Formula; Space group; Case; experimental value; Method; Remark; Result
sodium thallium cadmium selenide NaTlCdSe2; C2/m; -; -; PET-OMAD-S (machine-learned potential); without LO-TO splitting; highest optical phonon frequency at Γ 186 cm⁻¹
HfPdCu; P4/nmm; -; -; DFT-PBEsol; without LO-TO splitting; highest optical phonon frequency at Γ 205 cm⁻¹
BaO6SnTe; P-6c2; -; -; SevenNet-l3i5 (machine-learned potential); -; bulk modulus B 80 GPa
BGaNP; P3m1; -; -; SevenNet-0 (machine-learned potential); -; mean atomic volume 12.4 Å³/atom
Ge2InSbSe5; P3m1; -; -; rVV10; -; ΔEf -0.29 eV per atom
Hf2ZrAl3; Cmmm; on the lattice of Hf2ZrIn3; -; r²SCAN+rVV10; -; theoretical bandgap 0.00 eV
RbCsAg3AuP2; Cm; -; -; DFT-r2SCAN; -; "average distance from Au to its 2 nearest neighbors 2.347 Å; average distance from Ag to its 2 nearest neighbors 2.383 Å"
alpha-IrV; -; -; -; DFT (LDA); -; "average DOS within approximately ±0.2 eV of the Fermi level 0.667 states/eV per atom; mean magnitude of the group velocity on the Fermi surface 2.903 10⁵ m/s"
Ca6Al2N; C2/m; -; -; DFT-r2SCAN; -; mean atomic volume 27.7 Å³/atom
intermetallic CuZn5; R32; -; -; SevenNet-l3i5 (machine-learned potential); doubtful: it relaxed to a cell whose proportions differ from the given one's by over 8%; "C44 15.69 GPa; Poisson's ratio (Hill) 0.407; longitudinal acoustic velocity (polycrystalline average) 3.681 km s⁻¹; transverse acoustic velocity vT in polycrystalline form 1.459 km s⁻¹; Debye temperature derived from elastic moduli 203.0 K"
C2Hf3N; I4/mmm; -; -; optB88-vdW; -; ΔEf -1.52 eV per atom
Sr2ScO4; I4/mmm; -; -; SevenNet-0 (machine-learned potential); -; "C44 37.71 GPa; Poisson's ratio (Hill) 0.312; longitudinal acoustic velocity (polycrystalline average) 6.396 km s⁻¹; transverse acoustic velocity vT in polycrystalline form 3.343 km s⁻¹; Debye temperature derived from elastic moduli 446.9 K"
BiOS2Sb; P4/nmm; +1.5% (001) biaxial strain; -; r²SCAN+D3(BJ); -; strain perpendicular to the (001) plane -1.049 %
SrGeAs2O8; C2/m; on the lattice of SrGeP2O8; -; r²SCAN+D3(BJ)-ATM; -; theoretical direct band gap 4.014 eV
CaCu2GeS2Te2; Fmm2; -; -; DFT (LDA); doubtful; conduction-band effective mass 0.16 m0
AlBP2; R3m; -; -; DFT-r2SCAN; -; theoretical direct band gap 1.834 eV
AlAsGa2InSb3; Cm; -; -; MACE-MPA-0 (machine-learned potential); -; "Voigt–Reuss–Hill shear modulus 23.75 GPa; VRH Young's modulus 61.18 GPa; Poisson's ratio (Hill) 0.288; empirical Vickers hardness estimate 3.587 GPa; longitudinal acoustic velocity (polycrystalline average) 3.972 km s⁻¹; transverse acoustic velocity vT in polycrystalline form 2.168 km s⁻¹"
V; Pm-3n; -; V (Im-3m): volume = 13.86 Å³/atom (diffraction); BEEF-vdW; -; mean atomic volume 13.7 Å³/atom
Al3As2Bi2Ga; P3m1; -; -; DFT-HSE06; -; average DOS within approximately ±0.2 eV of the Fermi level 0.026 states/eV per atom
galena (PbS); Fm-3m; strained +3% in shear between [110] and [001]; -; r²SCAN+rVV10; -; "strain energy per atom 1.476 meV/atom; τ 0.602 GPa"
IrCo3GeSi3; R3; -; -; DFT-HSE06; -; theoretical bandgap 0.00 eV
hafnium thorium chloride HfThCl8; I-4m2; (110) plane strained biaxially by +1.5%, remaining dimensions unchanged; -; DFT-PBEsol; -; "lowest Γ-point phonon frequency excluding acoustic modes (imaginary reported as negative) 41.56 cm⁻¹; ⟨ε∞⟩ 4.145; polarization-averaged long-wavelength refractive index 2.036"
intermetallic ScCu4Ga; F-43m; -; -; HSE12s; -; lowest Γ-point phonon frequency excluding acoustic modes (imaginary reported as negative) 82.29 cm⁻¹
Cu2GeSe3TeZn; P1; -; -; DFT-r2SCAN; doubtful: the gap is so narrow that the bands may be inverted; conduction-band effective mass 0.05 m0